DFT-PBEsol predicts that Ba₃SrTa₂O₉ (P-3m1, No. 164) (remark: doubtful) has a hole mass (harmonic mean over directions) of 1.520 m_e.
PET-MAD-S 1.6 (machine-learned potential) gives ZrHf₇Si₈ (Pmmm, No. 47) a lowest optical phonon at the zone centre (negative if imaginary) of -58.28 cm⁻¹.
MACE-MPA-0+D3(BJ) (machine-learned potential) predicts that NaY₂CuS₄ (Cmcm, No. 63) (uniaxial strain ε = +0.75% along [001]) has an energy relative to the unstrained cell of 0.325 meV/atom and a uniaxial stress, positive in tension of 0.666 GPa.
DFT (LDA) predicts that TaSn₃Se₈ (P2/m, No. 10) (+0.5% (010) biaxial strain) has a density of states within about 0.4 eV of the Fermi level of 0.237 states/eV per atom.
DFT-PBE predicts that a sheet of WS2 (+0.8% biaxial strain in its plane) has a lowest optical phonon at the zone centre (negative if imaginary) of 284.9 cm⁻¹.
DFT-PBEsol gives eta-AuSn₄ (Ccce, No. 68) (+0.75% (010) biaxial strain) a volume of 25.0 Å³/atom. Experiment gives unstrained AuSn4 (Aea2) a volume of 24.84 Å³/atom (diffraction).
DFT-r2SCAN gives La₃Mn₃Al₂C₂ (P-4m2, No. 115) (remark: doubtful: it includes the strain energy of another functional's geometry) an energy of formation of 0.06 eV/atom.
DFT-PBEsol predicts that Y₂CdO₄ (I4/mmm, No. 139) (under 4 GPa) has a volume of 13.1 Å³/atom.